crystal  space group  system  theory  remark  top zone-centre optical mode [cm^-1]  experimental value
NbFeCa₂O₆  P4/mmm  -  MACE-MPA-0 (machine-learned potential)  without LO-TO splitting  704  -
TaSi5C4Ge2  P3m1  -  SevenNet-0 (machine-learned potential)  without LO-TO splitting  822  -
copper chromium disulfide  R3m  (0001)-plane biaxial strain: +1%  PET-OMat-S (machine-learned potential)  without LO-TO splitting  391  -
ordered AlP₀.₅As₀.₅  Pmn2₁  -  GFN1-xTB (tight binding)  without LO-TO splitting  406  -
Ti₂Ba₂Se₃Te₃  P6̄m2  -  MACE-MPA-0 (machine-learned potential)  without LO-TO splitting  259  -
tetragonal PbTiO3  P4mm  +3% uniaxial strain along [110]  DFT (PBEsol)  doubtful; without LO-TO splitting  615  unstrained PbTiO3 (tetragonal, P4mm): highest zone-centre phonon 794 cm⁻¹ (single crystal, A1(LO3) mode, Raman)
Ge₂Sn  P3̄m1  -  PET-OMAD-S (machine-learned potential)  without LO-TO splitting  253  -
ordered Mg₀.₅Zn₀.₅O  R3̄m  (0001)-plane biaxial strain: -2.4%  DFT (PBE)  without LO-TO splitting  544  -
GaAlN2  R3m  +4.5% shear strain between [11-20] and [1-100]  DFT (PBEsol)  without LO-TO splitting  708  -
Al₂Co₃Mn₃N₂  Pmmm  -  MACE-MPA-0 (machine-learned potential)  without LO-TO splitting  576  -
Pb₂SiC  Pmm2  -  PET-MAD-S 1.6 (machine-learned potential)  without LO-TO splitting  879  -
Zn₃CaO₄  R3m  -  rigid-ion Morse (force field)  without LO-TO splitting  707  -
Mg2HgS2Se  Cm  on the lattice of Cd2HgS2Se  DFT-LDA  without LO-TO splitting  325  -
2H-carborundum  -  (0001)-plane biaxial strain: -0.75%  DFT (PBEsol)  without LO-TO splitting  835  unstrained SiC (3-layer polytype, F-43m): highest zone-centre phonon 795 cm⁻¹ (Raman)
Au2BrF  I41md  -  SevenNet-0+D3(BJ) (machine-learned potential)  doubtful: it relaxed to a cell whose proportions differ from the given one's by over 8%; without LO-TO splitting  323  -
SnCaO₂  R3m  -  MACE-MPA-0 (machine-learned potential)  without LO-TO splitting  444  -